First-principles data

An atomically thin sheet of MoSSe was studied in PBE0@PBE, where its calculated E_gap equals 2.9 eV.

LaScTa2O8 [P2] was studied in SevenNet-l3i5+D3(BJ) (machine-learned potential), where its mean atomic volume equals 13 Å3/atom.

SrPbTi2O6 [P4mm] was studied in DFT-PBEsol (remark: doubtful: it includes the strain energy of another functional's geometry), where its ΔE_f equals -2.8 eV/atom.

Within DFT-PBEsol, magnesium hafnate (MgHfO3) [I4/mcm] is found to have a ΔE_f of -2.9 eV/atom.

yttrium tantalate (YTaO4) [P-4m2] was studied in GW (G0W0@LDA), where its calculated minimum direct band gap equals 4.277 eV. Experiment gives YTaO4 (C2/c) a band gap of 5.0 eV (transmittance).

ordered Zr0.25Ti0.75O2 [C222] was studied in PBEsol+U, where its mean atomic volume equals 12 Å3/atom.

AlBP2 [P3m1] was studied in GW (G0W0@PBE), where its calculated E_gap equals 1.1 eV.

Within DFT-PBE, TiPtSi [Pnma] is found to have a unit cell dimension a of 6.371 Å, a length of lattice vector b of 3.815 Å, a lattice parameter c of 7.396 Å, a theoretical density of 10.01 g/cc and a mean distance to the closest neighbouring atom of 2.484 Å. In the lab, it shows a = 6.335, b = 3.801, c = 7.336 Å (powder XRD, on the paper's own axes).

Within DFT-PBEsol, HfZr5N6 [Cm] is found to have a mean atomic volume of 12 Å3/atom.

HfCrSb2 [P-3m1] was studied in WC, where its electronic density of states near the Fermi level (within about 0.4 eV) equals 0.563 states/eV per atom and its largest on-site spin moment equals 2.723 μB.

PtNiSi2 [Pmc21] (-2.4% biaxial strain in the (100) plane) was studied in DFT-PBE, where its mean atomic volume equals 13 Å3/atom.

Within DFT-PBEsol, Sc2GaAlS6 [R3] is found to have a CBM effective mass of 1.05 mₑ.

Ba3Hf2SnO9 [P4/mmm] was studied in MACE-MPA-0+D3(BJ) (machine-learned potential), where its mean atomic volume equals 15 Å3/atom.

Al4TeSe2S [P3m1] ([1-100], [0001] shear strain component = +1.5%) was studied in PBE+D4, where its strain energy equals 0.170 meV per atom and its σ_shear equals 0.154 GPa.

Within SevenNet-0 (machine-learned potential), Li2HfWO6 [R3] is found to have a bulk modulus B_0 of 120 GPa.

TiCo2Bi [Fm-3m] was studied in DFT-r2SCAN (remark: doubtful: the cell is unstable against strain in DFT), where its bulk modulus B_0 equals 138 GPa.

ordered Sn0.125Si0.875 [P-43m] was studied in DFT (LDA) (remark: without LO-TO splitting), where its ω_max(Γ) equals 486 cm^-1.

BeCdZnS3 [P3m1] was studied in DFT (LDA), where its directional harmonic mean hole mass ⟨1/m_h*⟩⁻¹ equals 0.461 mₑ.

ordered W0.75Mo0.25 [P2/m] was studied in DFT-PBE, where its unit cell dimension a equals 2.755 Å, its length of lattice vector b equals 4.492 Å, its lattice parameter c equals 5.278 Å, its theoretical density equals 16.71 g/cc, its mean distance to the closest neighbouring atom equals 2.752 Å and its angle between the a and c axes of the conventional cell equals 100.0 deg.

Within DFT-PBEsol, In3Al3N4P2 [P3m1] is found to have a ΔE_f of -0.3 eV/atom.

Within PET-MAD-S 1.6 (machine-learned potential), BaCu [P63/mmc] (+2.4% biaxial strain in the (11-20) plane) is found to have a mean atomic volume of 36 Å3/atom.

Within DFT-PBE, lacunar spinel V4AlS8 [F-43m] ([001], [110] shear strain component = +3.38%) is found to have a mean distance to the closest neighbouring atom of 2.290 Å, a minimum first-shell distance around S of 2.263 Å and a maximum distance from S to its first-shell neighbors of 2.557 Å.

Within DFT-PBE, ZrSi3CGe3 [Pmm2] is found to have an electronic density of states near the Fermi level (within about 0.2 eV) of 0.149 states/eV per atom.

V3S4Se2 [P-3m1] was studied in rVV10, where its N(E_F) equals 0.490 states/eV per atom, its spin polarisation near the Fermi level equals -0.93 % and its largest on-site spin moment equals 0.736 μB.